trigonal Sn2GeSeTe2 (No. 156) by PBEsol → volume 27.9 Å³/atom
monoclinic CsH2AsO4 (No. 11) by PBE → volume 16.8 Å³/atom; vs experimental value: CsH2AsO4 (Fdd2): volume 15.72 Å³/atom (diffraction)
tetragonal TiTaC2 (No. 123) by r2SCAN → volume 10.7 Å³/atom
Ta2Nb4N3 (C2/m) by PBEsol → volume 13.2 Å³/atom
tetragonal Mo5As4 (No. 87) by PET-OMat-S (machine-learned potential) → volume 17.2 Å³/atom
monoclinic Sc2TiSiO7 (No. 8) by MACE-MPA-0 (machine-learned potential) → volume 12.7 Å³/atom
Ni2AlBi (Pmn21) by PET-OMat-S (machine-learned potential) → volume 15.9 Å³/atom
hexagonal Y8BiSb3S6 (No. 187) by PBEsol → volume 26.6 Å³/atom
hexagonal HfGa (No. 187) by PBE → volume 19.6 Å³/atom; vs experimental value: HfGa (Pbcm): volume 18.35 Å³/atom (diffraction)
orthorhombic PbSnS2 (No. 38) by r²SCAN+rVV10 → volume 24.7 Å³/atom
cubic Sr2HfSiO6 (No. 225) by MACE-MPA-0 (machine-learned potential) → volume 11.8 Å³/atom
Cd2ZnHgSe4 (Pc) by PET-MAD-S 1.6 (machine-learned potential) → volume 27.4 Å³/atom
cubic ordered Sn0.5Ge0.5 (No. 216) by SevenNet-0 (machine-learned potential) → volume 30.0 Å³/atom
ilmenite-type MgTiO3 by MACE-MPA-0 (machine-learned potential) → volume 10.6 Å³/atom; vs experimental value: volume 10.25 Å³/atom (diffraction)
orthorhombic NbWMo (No. 42) by PBEsol → volume 16.1 Å³/atom
monoclinic Ba4Cl5F3 (No. 6) by r²SCAN+rVV10 → volume 25.1 Å³/atom